- Al₈RuFe₃ [P4₂/mnm]: PBEsol mean atomic volume 12.8 A^3/atom
- LiY [P-3]: r2SCAN formation energy from the elements 0.01 eV per atom
- hexagonal barium zirconium selenide: r2SCAN+rVV10 formation energy from the elements -1.89 eV per atom
- GaTaC [P4/nmm]: r2SCAN mass density 9.64 g cm⁻³, decomposition energy ΔEd (compound minus competing phases) 236 meV/atom, cohesive energy Ec 6.36 eV per atom, DOS at the Fermi level 0.22 per eV per atom
- MnNb₂ [P4₂/mnm]: r2SCAN mass density 8.03 g cm⁻³, decomposition energy ΔEd (compound minus competing phases) -2 meV/atom, cohesive energy Ec 5.39 eV per atom, DOS at the Fermi level 0.80 per eV per atom
- InYTeSe [R3m]: rev-vdW-DF2 mean atomic volume 30.8 A^3/atom
- NbCuO₃ [C2/m]: HSE06 calculated direct gap Eg^dir 2.26 eV, calculated band gap with SOC 2.23 eV [lab value: smallest direct gap = 2.09 eV (powder, diffuse reflectance), band gap = 2.0 eV]
- CdPd₁₁Ni₄Se₂ [P4/mmm]: r2SCAN (remark: the magnetic order is undecided) net spin moment 0.24 Bohr magnetons per atom
- As4Te4ICl3 [R3m], (10-14) surface: r2SCAN+rVV10 surface energy σ 0.32 J m⁻²
- Al6TaV3O16 [P-1]: HSE06 formation energy from the elements -2.98 eV per atom
- AlInCuTe₄ [P1]: r2SCAN+rVV10 calculated direct gap Eg^dir 0.83 eV
- Co₉LaSi₄ [I4/mcm], double counting: fixed, bands: pbesol, kelvin: 600: PBEsol+DMFT at 600 K with a fixed double counting share of the density of states projected onto magnetic ions at the poorer gap edge in dynamical mean-field theory (0 if there is no gap or a wide band sets it) 0.00 %